formula & symmetry & case & theory & result & experiment \\
\hline
ZnInSbO5 & Cmc21 & - & r2SCAN & modulus of elasticity in shear 54 GPa; E-modulus 145 GPa & - \\
K2(NO2)(NO3) & P1 & - & HSE06 & theoretical E$_g$ (direct) 4.58 eV & - \\
AgMgAlS$_3$ & No. 20 & - & HSE06 & theoretical E$_g$ (direct) 2.81 eV; theoretical band gap in the presence of spin-orbit coupling 2.80 eV; volumetric mass density 3.21 g/cm3; signed distance to the hull of all other phases (positive above) 56 meV/atom & - \\
diopside (CaMgSi$_2$O$_6$) & - & - & HSE06 & theoretical E$_g$ (direct) 7.08 eV & - \\
CsRbCd$_2$BrCl$_5$ & No. 26 & - & r²SCAN+rVV10 & mean atomic volume 28.7 A^3/atom & - \\
PrNiAs$_2$ & No. 129 & - & PBEsol & modulus of elasticity in shear 40 GPa; E-modulus 105 GPa & - \\
Ta7Nb2Au4C6 & P2/m & - & r2SCAN & volumetric mass density 14.56 g/cm3; signed distance to the hull of all other phases (positive above) 15 meV/atom; crystal binding energy relative to isolated atoms 7.24 eV per atom & - \\
SrBi$_3$Te$_4$ & No. 221 & - & r²SCAN+rVV10 & modulus of elasticity in shear 12 GPa; E-modulus 32 GPa & - \\
Cr$_3$Mn$_{10}$Si$_5$ & No. 107 & - & r2SCAN & modulus of elasticity in shear 78 GPa; E-modulus 192 GPa & - \\
Mg$_3$Pt$_5$Be(11$\bar{2}$1) & No. 189 & - & r2SCAN & E$_{surf}$ 1.58 J/m2 & - \\
ZrCoNiGaAl$_4$ & No. 107 & - & r2SCAN & E$_{form}$ -0.58 eV per atom & - \\
Th$_4$TiN$_5$ & No. 71 & - & PBEsol & volumetric mass density 11.13 g/cm3; signed distance to the hull of all other phases (positive above) 68 meV/atom; N(E$_F$) 0.44 per eV per atom & - \\
Fe$_2$CoRhPd & No. 107 & - & r2SCAN & volumetric mass density 9.72 g/cm3; signed distance to the hull of all other phases (positive above) 59 meV/atom; crystal binding energy relative to isolated atoms 4.85 eV per atom; N(E$_F$) 0.59 per eV per atom & - \\
Y$_2$ThIr$_9$ & No. 166 & - & r2SCAN & K$_0$ 232 GPa & - \\
Tb$_4$Zr$_2$N$_5$(01$\bar{1}$3) & No. 164 & - & r2SCAN & E$_{surf}$ 1.28 J/m2 & - \\
wurtzite CdTe & - & - & r²SCAN+rVV10 & theoretical bandgap energy 1.21 eV & CdTe (wurtzite, P63mc): band gap 1.53 eV (nanostructure, micro-photoluminescence) \\
Cu2Ti8O17 & P-1 & - & r²SCAN+U & K$_0$ 44 GPa & - \\
Ni$_{18}$Ge$_7$Si$_2$ & No. 160 & - & r2SCAN & K$_0$ 149 GPa & - \\
KSr$_2$PbCuO$_4$ & No. 2 & - & r2SCAN & mean atomic volume 18.2 A^3/atom & - \\
ZnHfO$_3$ & No. 167 & compare: mixture & PBEsol & volume calculated with the PBEsol functional 11.73 A^3/atom; formation energy calculated with the PBEsol functional -2.636 eV per atom & - \\
MoB$_2$(10$\bar{1}$1) & No. 194 & - & r2SCAN & electron work function 4.48 eV & - \\
SiSBr$_2$ & No. 15 & Al replacing Si & the study of a defect (r²SCAN+rVV10, against HSE06's band edges, with one trapped carrier's self-interaction removed) & defect formation energy E$_f$ (E$_F$ at midgap, most favorable chemical potentials) 0.17 eV & - \\
Zn$_4$PS$_2$Br(101) & No. 121 & - & r2SCAN & IP 6.11 eV & - \\
CsKAgNbS$_4$ & No. 82 & - & r²SCAN+rVV10 & CBM effective mass 0.79 m₀ & - \\